## trigonal rubidium platinum silicide Rb₂PtSi₂ (space group P3̄m1)
PET-OMat-S (machine-learned potential) results
V/N: 41.7 Å^3/atom

## tetragonal aluminum titanium niobium oxide AlTiNbO₆ (space group P4₂nm), +1% uniaxial deformation along [110]
GGA-PBEsol results
energy difference ΔE with respect to the unstrained lattice: 1.131 meV atom⁻¹
uniaxial stress σ (positive in tension): 3.911 GPa

## trigonal aluminum selenide Al₂Se₃ (space group P3̄m1), +1.6% uniaxial deformation along [11̄00]
PBE+D3(BJ) results
V/N: 21.5 Å^3/atom
experiment: unstrained Al2Se3 (Cc): volume 24.63 Å³/atom (diffraction)

## simple cubic Ge (space group Pm3̄m)
r²SCAN results
density of electronic states g(E) within roughly 0.2 eV on either side of the Fermi level: 0.448 states/eV per atom
average vF: 14.44 10⁵ m/s
G_Hill: 29.73 GPa
Hill-averaged Young's modulus: 79.24 GPa
second-order elastic constant C11: 173.5 GPa
second-order elastic constant C12: 31.72 GPa
experiment: Ge (Fd-3m): shear modulus 54.5 GPa (isotropic aggregate from single-crystal elastic constants), Young's modulus 128 GPa

## tetragonal iron aluminum carbide Fe₆Al₂C (space group P4/mmm)
r²SCAN results
magnetic moment: 1.32 μB per atom

## monoclinic CGeSi₂ (space group Cm)
GGA-PBEsol results
ΔHf: 0.19 eV/atom

## hexagonal MoFe₆Co intermetallic (space group P6̄m2)
GGA-PBE results
remark: doubtful: it includes the strain energy of another functional's geometry
ΔHf: 0.16 eV/atom

## hexagonal titanium oxide TiO₂ (space group P6₂22)
GGA-PBE results
mass density: 2.197 g/cc
mean distance to the closest neighbouring atom: 1.820 Å
a: 5.752 Å
c-axis lattice parameter: 6.320 Å
mean Ti-site bond distance (CN = 4): 1.820 Å
experiment: TiO2 (rutile, P42/mnm): density 4.2 g/cm³